Simulation summary

| formula | symmetry | case | functional | remark | result | lab value |
|---|---|---|---|---|---|---|
| TaNb2N3 | Immm, orthorhombic | - | DFT-r2SCAN | - | density of states within about 0.2 eV of the Fermi level 0.446 states/eV per atom | - |
| NiAs-type TiSb | - | - | DFT-r2SCAN | - | density of states within about 0.2 eV of the Fermi level 0.837 states/eV per atom; mean Fermi velocity 2.655 10⁵ m/s | - |
| Sr | Im-3m, cubic | - | AM05 | - | density of states within about 0.2 eV of the Fermi level 1.158 states/eV per atom; mean Fermi velocity 2.858 10⁵ m/s; Drude plasma energy (mean over directions) 2.538 eV; resistivity times mean free path, ρλ (mean over directions) 31.07 10⁻¹⁶ Ω m² | - |
| Ti2PtNiSi4 | Pm, monoclinic | - | DFT-PBEsol | - | density of states within about 0.2 eV of the Fermi level 0.434 states/eV per atom | - |
| VGe3 | Pm-3n, cubic | - | DFT-r2SCAN | - | density of states within about 0.2 eV of the Fermi level 0.462 states/eV per atom; largest spin moment on one atom 1.803 μB | - |
| RuZrTiN3 | P3m1, trigonal | - | DFT-r2SCAN | - | density of states within about 0.2 eV of the Fermi level 0.374 states/eV per atom | - |
| Cu | Fm-3m | - | DFT-PBE | - | density of states within about 0.2 eV of the Fermi level 0.298 states/eV per atom; mean Fermi velocity 10.91 10⁵ m/s; Drude plasma energy (mean over directions) 9.088 eV; resistivity times mean free path, ρλ (mean over directions) 6.534 10⁻¹⁶ Ω m² | plasma energy 9.3 eV (bulk, Drude parameter) |
| CuGaF4 | Cmmm, orthorhombic | - | PW91 | doubtful | density of states within about 0.2 eV of the Fermi level 0.240 states/eV per atom | - |
| La3ScGe3 | P-6m2, hexagonal | - | LAK | doubtful | density of states within about 0.2 eV of the Fermi level 0.197 states/eV per atom | - |
| ScInTe2H2 | Pmm2, orthorhombic | lattice parameters set to ScGaTe2H2 values | DFT (LDA) | doubtful: the k-mesh, or the interpolation on it, may be too coarse | density of states within about 0.2 eV of the Fermi level 0.199 states/eV per atom | - |
| GaAlNAs | P3m1, trigonal | strained +4.5% in shear between [0001] and [1-100] | DFT (LDA) | - | density of states within about 0.2 eV of the Fermi level 0.151 states/eV per atom; mean Fermi velocity 4.131 10⁵ m/s; energy relative to the unstrained cell 4.182 meV/atom; shear stress 1.817 GPa | - |
| Ag3Al4 | I4/mmm, tetragonal | - | DFT (LDA) | doubtful | density of states within about 0.2 eV of the Fermi level 0.310 states/eV per atom | - |
| Zn3In | Pm-3m, cubic | - | WC | - | density of states within about 0.2 eV of the Fermi level 0.299 states/eV per atom; mean Fermi velocity 15.61 10⁵ m/s | - |
| Pt5InAs | P4/mmm, tetragonal | under biaxial strain of +3% in the (100) plane, other dimensions fixed | DFT-PBE | - | density of states within about 0.2 eV of the Fermi level 0.242 states/eV per atom; energy relative to the unstrained cell 34.31 meV/atom; mean in-plane stress, positive in tension 9.958 GPa | - |
| HfTi3Si4 | Pm, monoclinic | - | vdW-DF-cx | - | density of states within about 0.2 eV of the Fermi level 0.290 states/eV per atom | - |
| NbWCo6 | P-6m2 | +1.2% biaxial strain in the (0001) plane | r2SCAN+rVV10 | - | density of states within about 0.2 eV of the Fermi level 0.904 states/eV per atom | - |
| HfVN2 | P4/mmm | - | LAK | - | density of states within about 0.2 eV of the Fermi level 0.263 states/eV per atom; mean Fermi velocity 6.034 10⁵ m/s; spin polarisation near the Fermi level 26.92 %; largest spin moment on one atom 1.837 μB | - |
| InTe | Fm-3m | -1% uniaxial strain along [001] | PBE+D3(BJ) | - | density of states within about 0.2 eV of the Fermi level 0.467 states/eV per atom; mean Fermi velocity 9.856 10⁵ m/s; energy relative to the unstrained cell 0.882 meV/atom; uniaxial stress, positive in tension -0.934 GPa | - |
| ScInSn | F-43m, cubic | - | DFT-PBEsol | - | density of states within about 0.2 eV of the Fermi level 0.966 states/eV per atom; mean Fermi velocity 4.109 10⁵ m/s | - |
| Mg2Zn | P-62m, hexagonal | - | DFT-PBE | - | density of states within about 0.2 eV of the Fermi level 0.364 states/eV per atom; energy relative to the P-6m2 structure -9.15 meV/atom | - |
| Ge2BiScO5 | P3m1 | - | SCAN | - | density of states within about 0.2 eV of the Fermi level 0.218 states/eV per atom | - |
| LaCrGe3 | P6_3/mmc, hexagonal | ε_biax = +1.5% in the (11-20) plane | DFT-r2SCAN | - | density of states within about 0.2 eV of the Fermi level 0.428 states/eV per atom; spin polarisation near the Fermi level 45.98 %; largest spin moment on one atom 2.541 μB | unstrained LaCrGe3 (hexagonal BaNiO3-type, P63/mmc): ordered moment 1.22 μB (for Cr, neutron diffraction) |
| Sc3FeC4 | Immm, orthorhombic | - | DFT (LDA) | - | density of states within about 0.2 eV of the Fermi level 0.398 states/eV per atom; spin polarisation near the Fermi level -10.37 %; largest spin moment on one atom 0.431 μB | - |
| Hg2AsCl | R3m, rhombohedral | - | DFT (LDA) | - | density of states within about 0.2 eV of the Fermi level 0.174 states/eV per atom; shear modulus (Hill average) 5.09 GPa; Young's modulus (Hill average) 14.64 GPa; elastic constant C11 65.51 GPa; elastic constant C12 55.26 GPa; elastic constant C13 20.54 GPa | - |